Computed values

Q: What does DFT-PBEsol give for MnCs2Cl5Br in I4mm, tetragonal?
A: The formation energy is -1.51 eV atom⁻¹.

Q: What does DFT-r2SCAN give for Mn2CaP2 in P-3m1, trigonal (-1.5% [0001] uniaxial strain)?
A: The unit-cell parameter a is 3.895 Å, the lattice parameter c is 6.706 Å, the calculated density is 3.994 g cm⁻³, the average nearest-neighbor distance is 2.436 Å, the minimum first-shell coordination distance d_min of Mn is 2.319 Å and the longest Mn bond length in the first coordination shell is 2.356 Å.
Experiment gives unstrained Mn2CaP2 (trigonal CaAl2Si2-type, P-3m1) a = 4.101, c = 6.856 Å (single crystal, 300 K, single-crystal XRD).

Task: estimate the TM result for Pd2TiZr3 in Amm2, orthorhombic.
Answer: mean atomic volume 18.8 A^3/atom

Task: estimate the AFQMC result for MgO in P42/mnm, tetragonal.
Answer: cohesive energy 5.067 eV atom⁻¹
When MgO (phase not stated) is measured, the cohesive energy is 5.2 eV per atom (heat of atomization, solid oxide).

Task: estimate the DFT-PBEsol result for ZnNaP in P-6m2, hexagonal.
Answer: mean atomic volume 20.3 A^3/atom

Q: What does DFT (LDA) give for RhYTe in F-43m, cubic?
A: The compression modulus is 118 GPa.

Task: estimate the HISS result for YScSe2 in R-3m.
Answer: theoretical E_gap 0.00 eV

Q: What does r2SCAN+D3(BJ)-ATM+SOC give for Zn2LaBaSi2 in P-3m1, trigonal?
A: The mean atomic volume is 24.3 A^3/atom.

Q: What does LAK give for Rb2CaCl2I2 in I4/mmm (at 1.5 GPa)?
A: The theoretical lowest direct band-gap energy E_dir is 4.844 eV.

Task: estimate the DFT-PBEsol result for InAg2NaCl6 in R3, rhombohedral (-4.5% biaxial strain in (0001), no Poisson relaxation).
Answer: lowest ω_opt(Γ) (< 0 if imaginary) 39.89 cm^-1, direction-averaged optical dielectric constant 4.022 and long-wavelength refractive index n_∞ averaged over polarisation directions 2.006

Task: estimate the DFT-PBEsol result for NiFe5 in P4/mmm, tetragonal (remark: not the ground state).
Answer: elastic tensor component C44 75.36 GPa and largest on-site spin moment 2.357 μ_B

Q: What does DFT (LDA) give for Ga4NPAs2 in P-4m2, tetragonal?
A: The theoretical E_gap is 0.00 eV.

Q: What does DFT-PBEsol give for AlInO3 in R3c, rhombohedral (remark: doubtful)?
A: The harmonic average of the effective mass of holes over crystal directions is 2.690 m_e.

Task: estimate the DFT-PBEsol result for LaTiTaO6 in P-31c (-0.5% biaxial strain in the (0001) plane).
Answer: lowest ω_opt(Γ) (< 0 if imaginary) 14.29 cm^-1, direction-averaged optical dielectric constant 4.981, long-wavelength refractive index n_∞ averaged over polarisation directions 2.232 and optical birefringence (extraordinary minus ordinary) -0.220

Task: estimate the DFT-PBEsol result for Ta2Y3La2O12 in C2/m, monoclinic (remark: doubtful: a missing or small moment may come from starting with too little spin, or none).
Answer: density of electronic states g(E) within roughly 0.4 eV on either side of the Fermi level 0.088 states/eV per atom

Q: What does DFT-PBEsol give for NbY2KO6 in C2/m, monoclinic?
A: The ε_s is 14.9.